Simulation summary

| crystal | space group | system | method | remark | net magnetic moment μ [Bohr magnetons per atom] | measured |
|---|---|---|---|---|---|---|
| Mn₃Mo | No. 71 | -2.4% (001) biaxial strain | DFT (r2SCAN) | doubtful | 2.02 | - |
| ZrMoS₂Te₂ | No. 187 | - | LDA (VWN) | - | 0.00 | - |
| tetragonal Fe2B | I4/mcm | - | DFT (PBEsol) | - | 1.09 | saturation moment per atom = 1.28 μB (Al2Cu type, bulk magnetic measurements) |
| PtNi₃O₆ | No. 146 | +3% biaxial strain parallel to (0001), zero out-of-plane strain | AM05 | - | 0.00 | - |
| MgPb₂Fe₂S₅ | No. 160 | - | optB86b-vdW | - | 0.78 | - |
| Sc₄ZrTiIn₆ | No. 139 | - | WC | - | 0.00 | - |
| NaMoTl₂F₆ | No. 225 | +2% (111) biaxial strain | BLYP | - | 0.30 | - |
| LaCoGe | No. 129 | - | DFT (r2SCAN) | - | 0.47 | - |
| Co₅Li | No. 123 | - | PBEsol+SOC | - | 1.31 | - |
| YTiInGa | No. 216 | - | hybrid DFT (HSE06) | not the ground state | 0.47 | - |
| Ba2FeInO6 | Fm-3m | - | DFT (PBEsol) | not the ground state | 0.30 | - |
| BaNi₂Si₂O₇ | No. 139 | - | MS0 | not the ground state | 0.33 | - |
| MnBi₂O₆ | No. 162 | - | DFT (PBEsol) | not the ground state | 0.29 | - |
| GdCuO₂ | No. 194 | - | PBEsol+D3 | - | 1.75 | - |
| NiAu | No. 129 | pressurized to 2 GPa | DFT-LDA | - | 0.22 | - |
| TiAu₂Zn | No. 123 | in the unit cell of ScAu₂Zn | hybrid DFT (HSE06) | - | 0.32 | - |
| LaMn₂Ge₂ | No. 69 | - | DFT (r2SCAN) | - | 1.58 | LaMn2Ge2 (I4/mmm): net moment = 0.624 μB/atom (roughly, the net moment of a noncollinear order, at 10 K, by SQUID magnetometry, on a single crystal) |
| NiCu3 | C2/m | - | DFT (r2SCAN) | - | 0.09 | - |
| GdCuOSe | P4/nmm | - | DFT (PBEsol) | - | 1.75 | - |
| La₂AlNiO₆ | No. 12 | - | PBEsol+SOC | - | 0.10 | - |
| Cu₃Co | No. 166 | - | hybrid DFT (HSE06) | - | 0.49 | - |
| TiNiIrSn | No. 119 | - | AM05 | - | 0.21 | - |
| ScCo3C | Pm-3m | on the lattice of ScRh3C | DFT (r2SCAN) | - | 0.79 | - |
| WRu₃Co₂ | No. 187 | - | HISS | - | 1.15 | - |